First-principles data

Within DFT-r2SCAN, WLaO3 (space group #62) is found to have a largest atomic magnetic moment of 1.10 μB, a μ0M of 0.00 T and an energy change from FM to the most stable non-FM ordering of -358 meV per magnetic atom.
Within DFT-r2SCAN, MgFeGe (space group P4/nmm) is found to have a largest atomic magnetic moment of 2.69 μB, a μ0M of 0.61 T, a magnitude of the spin polarisation P at the Fermi energy of 9 % and an energy change from FM to the most stable non-FM ordering of 6 meV per magnetic atom.
Within r²SCAN+U, V3Li2O7 (space group #1) is found to have a largest atomic magnetic moment of 0.80 μB, a μ0M of 0.28 T and an energy change from FM to the most stable non-FM ordering of 1 meV per magnetic atom.
Measurements on CoMnO3 (R-3) find a saturation magnetisation of 0.161 T (ilmenite, 298 K). Within DFT-PBE, CoMnO3 (space group R-3) is found to have a largest atomic magnetic moment of 2.34 μB, a μ0M of 0.00 T, a magnitude of the spin polarisation P at the Fermi energy of 100 % and an energy change from FM to the most stable non-FM ordering of -171 meV per magnetic atom.
Na5Co7F24 (space group P-1) was studied in r²SCAN+U, where its largest atomic magnetic moment equals 3.08 μB, its μ0M equals 0.53 T and its energy change from FM to the most stable non-FM ordering equals -11.9 meV per magnetic atom.
Within DFT-r2SCAN, NiTl2SbO5 (space group #1) is found to have a largest atomic magnetic moment of 1.63 μB, a μ0M of 0.00 T and an energy change from FM to the most stable non-FM ordering of -1 meV per magnetic atom.
Within DFT-r2SCAN, Pt2GdGe2 (space group #14) is found to have a largest atomic magnetic moment of 7.08 μB, a μ0M of 0.00 T, a magnitude of the spin polarisation P at the Fermi energy of 0.0 % and an energy change from FM to the most stable non-FM ordering of -3 meV per magnetic atom.
Within DFT-PBE, Ag2Rb5F8 (space group #71) is found to have a largest atomic magnetic moment of 0.52 μB, a μ0M of 0.03 T and an energy change from FM to the most stable non-FM ordering of 0.0 meV per magnetic atom.
Rb2IrF6 (space group P-3m1) was studied in DFT-r2SCAN, where its largest atomic magnetic moment equals 0.52 μB, its μ0M equals 0.00 T and its energy change from FM to the most stable non-FM ordering equals -1 meV per magnetic atom.
Within DFT-PBE, RhMnSi (space group #189) is found to have a largest atomic magnetic moment of 3.45 μB, a μ0M of 1.06 T, a magnitude of the spin polarisation P at the Fermi energy of 40 % and an energy change from FM to the most stable non-FM ordering of 56 meV per magnetic atom.
Within r²SCAN+U, K2GeV3O10 (space group #33) (remark: the magnetic order is undecided) is found to have a largest atomic magnetic moment of 0.78 μB, a μ0M of 0.00 T and an energy change from FM to the most stable non-FM ordering of -1 meV per magnetic atom.
PuBaF6 (space group #5) was studied in DFT-r2SCAN (remark: the magnetic order is undecided), where its largest atomic magnetic moment equals 3.57 μB and its μ0M equals 0.40 T.
Fe3MnGe2 (space group #38) was studied in DFT-r2SCAN, where its largest atomic magnetic moment equals 3.29 μB, its μ0M equals 1.47 T, its magnitude of the spin polarisation P at the Fermi energy equals 56 % and its energy change from FM to the most stable non-FM ordering equals 23 meV per magnetic atom.
LaCo3 (space group R-3m) was studied in DFT-PBE, where its largest atomic magnetic moment equals 1.51 μB, its μ0M equals 0.00 T, its magnitude of the spin polarisation P at the Fermi energy equals 0.0 % and its energy change from FM to the most stable non-FM ordering equals -7 meV per magnetic atom.
Within DFT-r2SCAN, Os2ScO6 (space group #11) (remark: the magnetic order is undecided) is found to have a largest atomic magnetic moment of 0.11 μB, a μ0M of 0.06 T, a magnitude of the spin polarisation P at the Fermi energy of 38 % and an energy change from FM to the most stable non-FM ordering of 2 meV per magnetic atom.
MoCsF4 (space group #53) was studied in DFT-PBE, where its largest atomic magnetic moment equals 1.61 μB, its μ0M equals 0.00 T and its energy change from FM to the most stable non-FM ordering equals -75 meV per magnetic atom.
Within r²SCAN+U, PdCoK2F6 (space group #83) is found to have a largest atomic magnetic moment of 2.58 μB, a μ0M of 0.00 T and an energy change from FM to the most stable non-FM ordering of -165 meV per magnetic atom.
Within r²SCAN+U, GaFeLi2O4 (space group #7) is found to have a largest atomic magnetic moment of 3.80 μB, a μ0M of 0.00 T and an energy change from FM to the most stable non-FM ordering of -0.5 meV per magnetic atom.
BiPdO3 (space group Cmcm) was studied in r²SCAN+rVV10, where its largest atomic magnetic moment equals 0.49 μB, its μ0M equals 0.00 T, its magnitude of the spin polarisation P at the Fermi energy equals 0.0 % and its energy change from FM to the most stable non-FM ordering equals -18 meV per magnetic atom.
Measurements on Mn3O4 (I41/amd) find an ordered moment of 4.2 μB (give or take 0.1, for Mn²⁺ on the tetrahedral site, the largest, at 10 K, by neutron diffraction, on a powder of the natural mineral). Measurements on Mn3O4 (body-centred tetragonal, I41/amd) find a saturation magnetisation of 0.274 T (0 K). Within r²SCAN+U, Mn3O4 (space group Pbam) is found to have a largest atomic magnetic moment of 4.13 μB, a μ0M of 0.00 T and an energy change from FM to the most stable non-FM ordering of -27 meV per magnetic atom.
Within DFT-r2SCAN, Rh2NaH6 (space group #187) (remark: the magnetic order is undecided) is found to have a largest atomic magnetic moment of 0.18 μB, a μ0M of 0.05 T, a magnitude of the spin polarisation P at the Fermi energy of 50 % and an energy change from FM to the most stable non-FM ordering of 1 meV per magnetic atom.
Measurements on CoMn2Sb (F-43m) find a saturation moment per atom of 0.98 μB (polycrystal, 5 K, SQUID). Within DFT-r2SCAN, CoMn2Sb (space group #216) is found to have a largest atomic magnetic moment of 3.60 μB, a μ0M of 0.00 T, a magnitude of the spin polarisation P at the Fermi energy of 0.0 % and an energy change from FM to the most stable non-FM ordering of -85 meV per magnetic atom.
In the lab, Fe2Sr3O5Cl2 (I4/mmm) shows an ordered moment of 4.4 μB (for Fe, neutron powder diffraction at low temperature). Within r²SCAN+rVV10, Fe2Sr3O5Cl2 (space group #139) is found to have a largest atomic magnetic moment of 3.59 μB, a μ0M of 0.00 T and an energy change from FM to the most stable non-FM ordering of -380.5 meV per magnetic atom.
Within optB86b-vdW, NbSeI (space group F-43m) (remark: the magnetic order is undecided) is found to have a largest atomic magnetic moment of 0.38 μB, a μ0M of 0.07 T and an energy change from FM to the most stable non-FM ordering of 0.0 meV per magnetic atom.
Within DFT-r2SCAN, MoUC2 (space group #62) is found to have a largest atomic magnetic moment of 0.95 μB, a μ0M of 0.00 T, a magnitude of the spin polarisation P at the Fermi energy of 0.0 % and an energy change from FM to the most stable non-FM ordering of -5 meV per magnetic atom.
Within DFT-r2SCAN, Ni2MnTa6 (space group #140) is found to have a largest atomic magnetic moment of 2.00 μB, a μ0M of 0.00 T, a magnitude of the spin polarisation P at the Fermi energy of 0.0 % and an energy change from FM to the most stable non-FM ordering of -32 meV per magnetic atom.
CrNaRb2F5 (space group #123) was studied in r²SCAN+U, where its largest atomic magnetic moment equals 2.88 μB, its μ0M equals 0.00 T and its energy change from FM to the most stable non-FM ordering equals -33 meV per magnetic atom.
NiMn3N (space group #11) was studied in r²SCAN+rVV10, where its largest atomic magnetic moment equals 3.60 μB, its μ0M equals 0.00 T, its magnitude of the spin polarisation P at the Fermi energy equals 0.0 % and its energy change from FM to the most stable non-FM ordering equals -162.9 meV per magnetic atom.
As measured, MnAlGe (P4/nmm) has an ordered moment of 1.4 μB (powder, for Mn, neutron diffraction) and a saturation magnetisation of 0.369 T (tetragonal, single crystal, 298 K, magnetization curves). Cu2Sb-type MnAlGe (space group P4/nmm) was studied in DFT-PBE, where its largest atomic magnetic moment equals 1.97 μB, its μ0M equals 0.51 T, its magnitude of the spin polarisation P at the Fermi energy equals 6 % and its energy change from FM to the most stable non-FM ordering equals 9 meV per magnetic atom.
Within r²SCAN+U, Mo3VO6 (space group #7) is found to have a largest atomic magnetic moment of 1.69 μB, a μ0M of 0.10 T and an energy change from FM to the most stable non-FM ordering of -155 meV per magnetic atom.
When MnBiO3 (monoclinic distorted perovskite, C2/c) is measured, the saturation moment per atom is 0.72 μB (ceramic, 5 K, magnetometry). When MnBiO3 (monoclinic perovskite, C2) is measured, the ordered moment is 3.2 μB (for Mn, 20 K, neutron powder diffraction). Within DFT-HSE06, GdFeO3-type MnBiO3 is found to have a largest atomic magnetic moment of 3.29 μB, a μ0M of 0.00 T and an energy change from FM to the most stable non-FM ordering of -4 meV per magnetic atom.
Within DFT-PBE, Cr3KSe3S2 (space group #11) is found to have a largest atomic magnetic moment of 2.66 μB, a μ0M of 0.00 T and an energy change from FM to the most stable non-FM ordering of -46.9 meV per magnetic atom.